DFT results

Within TPSS, Co₆NbTi in Fm-3m is found to have a density of states within about 0.2 eV of the Fermi energy of 0.979 states/eV per atom.

Within r2SCAN+D3(BJ), C₂₈H₂₆N₄S₄ in P-1 (under 1.5 GPa) is found to have a min. optical phonon freq. at Γ (imag. as negative) of 41.65 cm-1.

Within DFT-LDA, Pt₂TiTa in P4/mmm is found to have a density of states within about 0.2 eV of the Fermi energy of 1.066 states/eV per atom and a mean Fermi speed of 4.500 10⁵ m/s.

CdAgAsS₄ in I-4 was studied in DFT (r2SCAN), where its ρ_calc equals 3.959 g/cm3, its mean nearest-neighbour (NN) spacing equals 2.285 Å, its a-axis lattice constant equals 6.021 Å, its c equals 9.799 Å and its mean distance d_avg of the 4 nearest atoms from the As site equals 2.182 Å.

Within HSE06@PBE, SnO2 in P63/mmc is found to have a calculated VBM–CBM gap of 3.52 eV. Experimentally, SnO2 (rutile, P42/mnm) has a band gap of 3.8 eV (powder, UV-vis-NIR diffuse reflectance).

Within DFT (r2SCAN), InHgPdPt in Pmmm (under 4 GPa) is found to have a density of states within about 0.2 eV of the Fermi energy of 0.405 states/eV per atom and a mean Fermi speed of 7.276 10⁵ m/s.

In₂GaN₃ in Imm2 was studied in DFT (PBEsol) (remark: doubtful: the gap is so narrow that the bands may be crossed or inverted), where its calculated lowest direct band-gap energy E_dir equals 0.017 eV.

Within hybrid DFT (HSE06), Cr₇Ta in I4/mmm (under 6 GPa) is found to have a C33 of 552.4 GPa, a C44 of 98.41 GPa, a ν_H of 0.311, a v_L (polycrystal) of 6.980 km/s, a transverse sound velocity v_t of the polycrystalline aggregate of 3.657 km/s and a θ_D^el of 535.7 K.

InFe₂Si in P4/mmm was studied in DFT (r2SCAN) (remark: doubtful: it relaxed to a cell whose proportions differ from the given one's by over 8%), where its min. optical phonon freq. at Γ (imag. as negative) equals 108.6 cm-1.

ZrZnCu₂S₄ in Pmn2₁ was studied in hybrid DFT (HSE06), where its formation enthalpy equals -0.94 eV/atom.

LaMg₂SbO₆ in R3 was studied in DFT (PBEsol), where its static relative permittivity equals 14.4.

Within rSCAN, CdMnPbF₆ in P312 is found to have a net magnetization of 0.56 μB per atom.

lithium iodide in P6₃/mmc was studied in vdW-DF-C09, where its bulk modulus B_0 equals 25 GPa. When LiI (Fm-3m) is measured, the bulk modulus is 16.8 GPa (piston volume).

C₂₀H₁₀N₂ in P-1 was studied in r2SCAN+D3(BJ), where its min. optical phonon freq. at Γ (imag. as negative) equals 36.54 cm-1.

In₅BP₂As₄ in P4mm was studied in DFT (PBEsol), where its volume per atom equals 21.0 Å³/atom.

orthorhombic Re₂U (+3% biaxial (001) strain at constant perpendicular cell length) was studied in HSE12s, where its density of states within about 0.4 eV of the Fermi energy equals 0.793 states/eV per atom.

BiCu₂Ba₂SbF₂ in P4mm was studied in SevenNet-l3i5 (machine-learned potential) (remark: without LO-TO splitting), where its ω_max(Γ) equals 204 cm-1.

Within hybrid DFT (HSE06), In₄Rh₆NbTi in Pmmm (remark: doubtful: it includes the strain energy of another functional's geometry) is found to have a ΔE relative to the I4/mmm configuration of 3.624 meV atom⁻¹.

ZrMoN2 in R-3m was studied in MACE-MPA-0 (machine-learned potential) (remark: without LO-TO splitting), where its ω_max(Γ) equals 430 cm-1.

ordered Pb₂CdSe₁.₅Te₁.₅ in Cm (under 3 GPa) was studied in hybrid DFT (HSE06), where its a-axis lattice constant equals 14.21 Å, its length of lattice vector b equals 4.316 Å, its c equals 12.14 Å, its ρ_calc equals 8.242 g/cm3, its mean nearest-neighbour (NN) spacing equals 2.951 Å and its d_min(Cd–first shell) equals 2.814 Å.

Sc₄BP₂ in I4/mmm was studied in PET-OMAD-S (machine-learned potential) (remark: without LO-TO splitting), where its ω_max(Γ) equals 672 cm-1.

SnSSe in C2/m was studied in BEEF-vdW (remark: doubtful: it includes the strain energy of another functional's geometry), where its formation enthalpy equals -0.36 eV/atom.

Within hybrid DFT (HSE06), AgLiC₂ in P-6m2 (under biaxial strain of -1.5% in the (0001) plane) is found to have a lattice strain perpendicular to the (0001) planes of 0.017 %.

Ru3PtAl4 in R-3m (+0.75% biaxial strain in the (0001) plane) was studied in MVS (remark: doubtful: the average over energy may be far from the value at the Fermi level itself, and can even change the other way), where its density of states within about 0.2 eV of the Fermi energy equals 0.322 states/eV per atom.